Simulation summary

Formula, Space group, System, Theory, Remark, Cell volume per atom [Å³/atom], experimental value
Sn2CN4, Aea2, -, optB88-vdW, -, 18.9, -
hexagonal Mg2W3O8, "P63mc, #186", -, vdW-DF3-opt2, "doubtful: the cells may differ in a second way, such as a distortion that only some of them made, so their differences needn't come from the stated change", 11.6, -
trigonal TlMgYCl6, "P312, #149", -, r2SCAN meta-GGA, -, 30.4, -
MnNiCu2, I-4m2, -, r2SCAN meta-GGA, -, 11.8, -
orthorhombic BaSi2, -, (010)-plane biaxial strain: +0.8%, SG4, -, 27.7, unstrained BaSi2 (Pnma): volume 29.03 Å³/atom (diffraction)
trigonal InGa2Al3Sb6, "P3m1, #156", P = 2 GPa, HSEsol, -, 28.4, -
tetragonal Ca2AuSb, "I4/mmm, #139", -, SOGGA, -, 25.1, -
TaTiN2, Cmc21, -, BEEF-vdW, -, 10.4, -
BaSrAuBi, F-43m, -, PET-OMAD-S (machine-learned potential), -, 32.5, -
orthorhombic PbGe, "Imm2, #44", -, PET-OMAD-S (machine-learned potential), -, 31.5, -
Zr3NiO, Cmcm, +2% biaxial strain in the (001) plane, r2SCAN meta-GGA, -, 16.5, -
hexagonal close-packed Al, -, [0001] axis strained uniaxially by +0.8%, SevenNet-0 (machine-learned potential), -, 16.5, unstrained Al (Fm-3m): volume 16.41 Å³/atom (diffraction)
tetragonal Y2HfN3, "I4/mmm, #139", -, HSE06 hybrid DFT, -, 13.4, -
HP-Bi2O3, P31c, -1.6% biaxial strain in the (10-10) plane, CHGNet 0.3.0 (machine-learned potential), -, 16.5, unstrained Bi2O3 (P-421c): volume 16.91 Å³/atom (diffraction)
4H-SnS2, P63mc, +2% biaxial strain in the (0001) plane, rev-vdW-DF2, -, 23.6, -
tetragonal HfTaN2, "I41/amd, #141", -, HSE06 hybrid DFT, -, 11.0, -